Calculated properties

crystal  space group  system  method  ΔG_pbx (pH 7, 0.2 V) [eV atom⁻¹]  proportion of atoms other than O and H forming aqueous or gaseous species at 0.2 V and pH 7 [%]  volume of oxygen-bearing solid decomposition products relative to the original volume at 0.2 V and pH 7
Li2Cu5S5  C2  pH: 7  a Pourbaix diagram (r2SCAN, with tabulated energies of ions and oxides)  0.20  31  0.0